Ge2S5SbSc (space group P3m1); rev-vdW-DF2; mh* (harmonic average over directions): 0.783 m0
GeO2Sn (space group Cmc2_1); r2SCAN meta-GGA; electron effective mass: 0.44 m0
kappa-Al2O3; DFT (PBEsol); electron effective mass: 0.37 m0
KCuH3 (space group Pm-3m); PET-OMat-S (machine-learned potential); average volume per atom: 10.3 A^3/atom
Ge9Si (space group R3m); revTPSS; computed E_gap: 0.39 eV
CuAl2O4 (space group Fd-3m); DFT-LDA; magnetization M: 0.14 μB/atom
CsCl-type InSe; revTPSS (remark: doubtful: it includes the strain energy of another functional's geometry); E_f: -0.27 eV/atom; vs measured: InSe (R3m): formation enthalpy -118 kJ/mol (at 298 K)
SnGe5N8 (space group Pm), +2.4% biaxial strain in the (001) plane; DFT (PBEsol); electron effective mass: 0.20 m0
N2NbTi (space group R-3m); rev-vdW-DF2; average DOS within approximately ±0.2 eV of the Fermi level: 0.431 states/eV per atom; mean Fermi speed: 7.065 10⁵ m/s; ΔE (vs. Pmm2 phase): -123.3 meV per atom
Mn2PCl (space group R-3m); PET-OMat-S (machine-learned potential) (remark: doubtful: it relaxed to a cell whose proportions differ from the given one's by over 8%; without LO-TO splitting); maximum zone-center phonon frequency (no LO-TO splitting): 352 cm-1
MnO4Sn2 (space group Fd-3m); r2SCAN meta-GGA; largest local spin magnetic moment μ_spin: 4.470 μ_B
C1b MnPtSb; DFT-LDA (remark: without LO-TO splitting); maximum zone-center phonon frequency (no LO-TO splitting): 182 cm-1
Al2LaO6Sc (space group P-3m1); r2SCAN meta-GGA; E_f: -3.36 eV/atom
AlB2N4Sc (space group Pm); PET-OMat-S (machine-learned potential); lowest zone-center optical phonon frequency (negative if imaginary): 81.75 cm-1
MoO4W (space group P-3m1); rev-vdW-DF2; average volume per atom: 11.5 A^3/atom
AsBi4BrO4 (space group C2/m); DFT (PBE); average volume per atom: 20.1 A^3/atom